Calculated properties

We ran r2SCAN on Al$_{3}$GaN$_{2}$P$_{2}$ (P3m1) ((11$\bar{2}$0) biaxial strain, ε = +1.5%) and found that its lattice constant a is 3.532 Å, its lattice constant c is 11.71 Å, its density is 3.199 g/cm³, its mean distance to the nearest neighbour is 2.074 Å, its shortest distance from Al to its first shell of neighbours is 1.908 Å and its longest distance from Al to its first shell of neighbours is 2.376 Å. We ran HSE06 on γ-tellurium(IV) oxide (-1% uniaxial deformation along [001]) and found that its lattice constant a is 4.483 Å, its lattice constant b is 4.952 Å, its lattice constant c is 8.781 Å, its density is 5.438 g/cm³, its mean distance to the nearest neighbour is 1.861 Å and its shortest distance from O to its first shell of neighbours is 1.848 Å. In experiments on TeO2 (P212121), a = 4.343 Å (single crystal, 296 K, single-crystal X-ray diffraction, on the paper's own axes). In experiments on unstrained TeO2 (phase not stated), the density is 5.91 g/cm³ (one of two forms listed, form not named). We ran HSE06 on Mg$_{6}$S$_{5}$Se (C2/m) and found that its lattice constant a is 6.409 Å, its lattice constant b is 11.10 Å, its lattice constant c is 6.407 Å, its density is 2.975 g/cm³, its mean distance to the nearest neighbour is 2.578 Å and its β of the conventional cell is 109.5 °. When AuAgCl6 (P312) is calculated with HSE06, the lattice constant a is 6.245 Å, the lattice constant c is 5.896 Å, the density is 4.316 g/cm³, the mean distance to the nearest neighbour is 2.385 Å, the shortest distance from Cl to its first shell of neighbours is 2.337 Å and the longest distance from Cl to its first shell of neighbours is 2.726 Å. We ran r2SCAN on Sn$_{8}$Rh$_{4}$LaCa$_{3}$ (Cm) (at 2 GPa) and found that its lattice constant a is 8.743 Å, its lattice constant b is 14.82 Å, its lattice constant c is 5.868 Å, its density is 7.628 g/cm³, its mean distance to the nearest neighbour is 2.791 Å and its shortest distance from La to its first shell of neighbours is 3.016 Å. We ran r2SCAN on Zn4S2SeTe (P3m1) (+2% uniaxial strain along [0001]) and found that its lattice constant a is 3.968 Å, its lattice constant c is 26.71 Å, its density is 4.854 g/cm³, its mean distance to the nearest neighbour is 2.407 Å, its shortest distance from S to its first shell of neighbours is 2.340 Å and its longest distance from S to its first shell of neighbours is 2.407 Å. When manganese disulphide (P6$_{3}$mc) ((0001) biaxial strain, ε = -1.2%) is calculated with rev-vdW-DF2, the lattice constant a is 3.259 Å, the lattice constant c is 11.35 Å, the density is 3.789 g/cm³, the mean distance to the nearest neighbour is 2.316 Å, the shortest distance from Mn to its first shell of neighbours is 2.314 Å and the longest distance from Mn to its first shell of neighbours is 2.319 Å. In the lab, unstrained MnS2 (pyrite, Pa-3) shows a density of 3.4816 g/cm³ (301 K, X-ray diffraction). We ran r2SCAN on CuCa$_{2}$Ge$_{2}$ (C2/m) (-0.5% uniaxial deformation along [100]) and found that its lattice constant a is 10.52 Å, its lattice constant b is 4.357 Å, its lattice constant c is 10.54 Å, its density is 4.527 g/cm³, its mean distance to the nearest neighbour is 2.734 Å and its shortest distance from Ge to its first shell of neighbours is 2.504 Å.